HSE06 predicts that Sn substituting for Ti (site 2 of 3) in Li2Ti6O13 in C2/m (1 in 12) (remark: doubtful: the cell isn't fully relaxed) has a calculated widest gap near the Fermi level of 4.565 eV and a calculated gap between filled and empty levels of 4.565 eV. In experiments on undoped Li2Ti6O13 (C2/m), the band gap is 3.52 eV (powder).
HSE06 predicts that Al1 Cd17 Mg3 Te21 in #8 has a calculated widest gap near the Fermi level of 1.231 eV and a calculated gap between filled and empty levels of 0.000 eV.
LDA gives Al1 As3 Ga3 P1 in #156 a calculated widest gap near the Fermi level of 0.763 eV and a calculated gap between filled and empty levels of 0.763 eV.
r2SCAN gives P substituting for S (next to 2 Cu) in RbGd2CuS4 in Cmcm (1 in 16) a calculated widest gap near the Fermi level of 0.465 eV and a calculated gap between filled and empty levels of 0.191 eV.
HSE06 gives La2 Po1 S2 in #164 a calculated widest gap near the Fermi level of 2.384 eV and a calculated gap between filled and empty levels of 2.384 eV.
r2SCAN gives a neutral chlorine vacancy (2-fold site) in As1 Br1 Cd3 Cl2 in #6 (supercell size: 28 atoms) a calculated widest gap near the Fermi level of 0.846 eV and a calculated gap between filled and empty levels of 0.417 eV.
rVV10 gives Cu1 Ir1 S2 in #11 a calculated widest gap near the Fermi level of 0.816 eV and a calculated gap between filled and empty levels of 0.816 eV.
HISS predicts that neutral aluminum on the selenium site in Al1 F1 O4 Se1 in #2 (supercell size: 28 atoms) has a calculated widest gap near the Fermi level of 2.384 eV, a calculated gap between filled and empty levels of 1.984 eV, a net spin moment of the cell of 3 μB and a largest spin moment on one atom of 0.763 μB.